Simulation summary

## WCrS2Se2 (P3m1, #156), Sb_S (next to 3 Cr), 1-in-8 doping, with -2% equibiaxial strain parallel to (0001)
DFT (PBE) results
remark: doubtful: the moment doesn't fit the electron count, so bands are partly filled on this k-mesh
calculated widest gap near the Fermi level: 0.480 eV
calculated gap between filled and empty levels: 0.000 eV

## MgZnO2(11-20) (P3m1, #156), 9.8 Å thick film
DFT (PBEsol) results
surface energy: 1.23 J/m²

## Bi3Se4 (R-3m, #166)
r2SCAN+D4 results
density of states within about 0.2 eV of the Fermi level: 0.371 states/eV per atom

## AgIn(11-20) (P-6m2, #187), 11.1 Å thick film
DFT (PBEsol) results
work function: 4.06 eV

## rock-salt barium oxide(110) (Fm-3m, #225), 11.7 Å thick film
r2SCAN+D3(BJ) results
remark: doubtful: it includes the strain energy of another functional's geometry
surface energy: 0.94 J/m²

## gallium arsenide (GaAs) (I-4m2, #119), Ga_i⁰, -3% biaxial (001) strain, 32-atom supercell, As-rich conditions
DFT (PBE) results
remark: doubtful: it includes the strain energy of another functional's geometry
defect formation energy: 3.92 eV

## Hg2TeO4 (P2/c)
r2SCAN+D3(BJ) results
energy of formation: -0.66 eV per atom

## Ti3Nb2N5(110) (I4/mmm, #139), 8.6 Å thick film
DFT (PBEsol) results
work function: 2.97 eV

## PtCu2 (Immm, #71)
DFT (PBE) results
lattice constant a: 2.729 Å
lattice constant b: 3.666 Å
lattice constant c: 7.960 Å

## TiSe2O6 (P2_1/c, #14)
DFT (PBE) results
calculated band gap: 2.61 eV

## monoclinic GaAlO3 (C2/m), (100) surface, 11.5 Å film
HSE06@PBE results
calculated smallest direct gap: 5.154 eV
experiment: GaAlO3 (alloy, R-3c): band gap = 6.45 eV (film, XPS energy-loss onset)

## TiGeO4 (Pnc2), Al substituting for Ti, 1 in 4
RPBE results
net spin moment of the cell: 0.999 μB
largest spin moment on one atom: 0.128 μB

## MoSiC2(11-20) (P3m1, #156), 6.2 Å thick film
DFT-LDA results
remark: doubtful: it includes the strain energy of another functional's geometry
surface energy: 2.25 J/m²

## Pb2SSe(100) (P4/nmm, #129), 8.6 Å thick film
DFT-LDA results
electron affinity: 3.75 eV

## MgZnF4 (P-421m), (100) surface, 9.5 Å film
DFT (PBE) results
surface energy: 0.53 J/m²

## HfZr2N3 (I4/mmm)
SevenNet-l3i5 (machine-learned potential) results
volume: 12.1 Å³ per atom

## MnFe (P4/mmm), (110) surface, 8.6 Å film
DFT (PBEsol) results
remark: doubtful
work function: 4.90 eV

## In2Ga2AlP5(010) (Imm2, #44), 7.9 Å thick film
TPSS results
ionization potential: 5.28 eV

## alpha-quartz SiO2 (P3221), (0001) surface, 7.3 Å film
r2SCAN+D4 results
remark: doubtful: it includes the strain energy of another functional's geometry
surface energy: 2.66 J/m²
experiment: SiO2 (quartz, P3121): mean surface energy = 0.78 J/m² (powder)

## CsI3 (Pnma), (001) surface, 5.0 Å film
r2SCAN meta-GGA results
ionization potential: 6.30 eV

## TiHfCN (R3m, #160), O_N, 25% O substitution
WC results
density of states within about 0.4 eV of the Fermi level: 0.315 states/eV per atom

## InGaSe2(110) (P4/mmm, #123), 8.5 Å thick film
DFT (PBE) results
remark: doubtful: the k-mesh, or the interpolation on it, may be too coarse
work function: 4.48 eV

## RuCo2, (100)-oriented film, ~9 Å slab cut parallel to the {10-12} planes of the hexagonal parent structure
DFT-LDA results
work function: 4.59 eV

## calcium chloride (CaCl2) (R-3m, #166), Br_Cl, on 1 of 32 sublattice sites
r2SCAN+rVV10 results
remark: doubtful: it includes the strain energy of another functional's geometry
substitution energy: 0.44 eV